At the r2SCAN level, cubic WFeGe (F-43m) shows a volume of 15 Å³ per atom. According to r2SCAN, rhombohedral CeZnPN (R-3m) has a volume of 17 Å³ per atom. At the r2SCAN level, PtCu2Zn8 (Imm2) shows a volume of 14 Å³ per atom. According to r2SCAN, orthorhombic Pt₂Ge (Pnma) has a volume of 16 Å³ per atom. According to r2SCAN, orthorhombic Mg₆ZnGa₂ (Immm) has a volume of 22 Å³ per atom. According to r2SCAN+rVV10, monoclinic Ni₃PdTe₈ (C2/m) has a volume of 24 Å³ per atom. At the r2SCAN+rVV10 level, C7H5BiMoO2 (C2/c) shows a volume of 13 Å³ per atom. According to r2SCAN, triclinic IrPdPt₃ (P-1) has a volume of 15 Å³ per atom. At the r2SCAN level, orthorhombic YPtIn₂ (Cmcm) shows a volume of 22 Å³ per atom. At the r2SCAN level, tetragonal SrPaNb₂O₈ (I-4) shows a volume of 14 Å³ per atom. At the r2SCAN+rVV10 level, monoclinic TlTbP₂Se₆ (P2₁) shows a volume of 26 Å³ per atom. According to r2SCAN, monoclinic Zr₂Ni₇ (C2/m) has a volume of 13 Å³ per atom. In experiments on it, the volume is 12.76 Å³/atom (diffraction). At the r2SCAN+rVV10 level, monoclinic Hg₂Tl₆Se₂S (C2/m) shows a volume of 31 Å³ per atom. At the r2SCAN level, TiNiRhIn (I-4m2) shows a volume of 15 Å³ per atom. According to r2SCAN+U+rVV10, monoclinic KNaFe₂Cl₈ (C2/m) has a volume of 28 Å³ per atom. At the r2SCAN level, tetragonal Ba₅SnGe₂ (I4/mcm) shows a volume of 40 Å³ per atom. According to r2SCAN, orthorhombic CuPd₂PtO₆ (Cmmm) has a volume of 11 Å³ per atom. According to r2SCAN+U, triclinic Tl₂SrUBr₈ (P-1) has a volume of 39 Å³ per atom. According to r2SCAN, orthorhombic K₂EuWO₄(PO₄) (Ibca) has a volume of 16 Å³ per atom. As measured, it has a volume of 16.31 Å³/atom (293 K, diffraction). According to r2SCAN, trigonal HfTi₃C₂ (P-3m1) has a volume of 14 Å³ per atom. At the r2SCAN level, hexagonal Ti₃Rh₂IrGa₃ (P-62m) shows a volume of 15 Å³ per atom. According to r2SCAN, orthorhombic Zr₆IrN₄ (Cmcm) has a volume of 14 Å³ per atom. According to r2SCAN, tetragonal Mn₃Pt₄Ga (I4/mmm) has a volume of 15 Å³ per atom. At the r2SCAN level, monoclinic MgGa₅ (Cm) shows a volume of 18 Å³ per atom. According to r2SCAN, orthorhombic PuOsGeH₂ (Cmcm) has a volume of 12 Å³ per atom. At the r2SCAN+rVV10 level, CsGaTe2 (C2/c) shows a volume of 39 Å³ per atom. Experimentally, it has a volume of 38.40 Å³/atom (diffraction). At the r2SCAN+rVV10 level, Cs3AuCl2 (Immm) shows a volume of 43 Å³ per atom. According to r2SCAN+rVV10, orthorhombic F (Cmce) has a volume of 13 Å³ per atom. At the r2SCAN+rVV10 level, C26H20Mn2N4O12P2 (P-1) shows a volume of 10 Å³ per atom. According to r2SCAN+rVV10, monoclinic Na₅AgBr₆ (C2/m) has a volume of 25 Å³ per atom. According to r2SCAN+rVV10, Cs2Gd2Bi2S (I4/mmm) has a volume of 39 Å³ per atom. At the r2SCAN level, orthorhombic ScTaPt₂ (Amm2) shows a volume of 17 Å³ per atom.